{"formula": "orthorhombic Zr2N2Se", "sg": "Immm, no. 71", "xc": "HSE06 hybrid DFT", "theoretical band gap [eV]": 2.46}
{"formula": "triclinic WY2Ca4O8F4", "sg": "P-1, no. 2", "xc": "r2SCAN+rVV10", "shear modulus G [GPa]": 59, "E [GPa]": 151}
{"formula": "cubic niobium nitride", "xc": "r2SCAN meta-GGA", "volume [Å³/atom]": 10.7, "experimental value": "volume 10.52 Å³/atom (diffraction)"}
{"formula": "MgSiF6", "sg": "Fm-3m", "xc": "r2SCAN meta-GGA", "formation energy per atom [eV per atom]": -3.60}
{"formula": "orthorhombic TaHfAlO6", "sg": "Pbcn, no. 60", "xc": "r2SCAN meta-GGA", "crystal density [g/cm^3]": 8.24, "energy above the lowest-energy combination of other phases [meV per atom]": 33, "cohesive energy per atom [eV per atom]": 7.26}
{"formula": "tetragonal Zn3Be4PdNi5", "sg": "I4mm, no. 107", "xc": "r2SCAN meta-GGA", "volume [Å³/atom]": 10.4}
{"formula": "monoclinic V2Bi4O11", "sg": "P21/c, no. 14", "xc": "HSE06 hybrid DFT", "theoretical band gap [eV]": 3.55}
{"formula": "orthorhombic InCs2AsTe", "sg": "Pmna, no. 53", "xc": "r2SCAN+rVV10", "volume [Å³/atom]": 42.3}
{"formula": "triclinic MoNb7IrTi7La8O48", "sg": "P1, no. 1", "xc": "r2SCANh", "volume [Å³/atom]": 12.6}
{"formula": "triclinic V11IrTi5CrSr6O48", "sg": "P1, no. 1", "xc": "r2SCAN meta-GGA", "volume [Å³/atom]": 14.3}
{"formula": "tetragonal iron monoaluminide (FeAl)", "sg": "P4/mmm, no. 123", "xc": "r2SCAN meta-GGA", "current spin polarisation (positive for majority spin) [%]": 0.00, "minimum plasma frequency over all directions [eV]": 4.58, "plasma frequency maximized over polarization directions [eV]": 4.96, "resistivity–MFP product [10⁻¹⁶ Ω m²]": 10.6, "resistivity–mean free path product along the most favorable axis [10⁻¹⁶ Ω m²]": 9.6, "worst-axis ρλ product [10⁻¹⁶ Ω m²]": 11.1}
{"formula": "rhombohedral Zr2CO", "sg": "R-3m, no. 166", "xc": "r2SCAN meta-GGA", "weighted surface energy γ̄ (Wulff shape) [J/m²]": 1.70, "flatness of the crystal's equilibrium form": 1.41, "elongation of the Wulff shape": 1, "Wulff shape sphericity Ψ": 0.87, "formation energy at a particle size of 5 nm [eV per atom]": -1.783}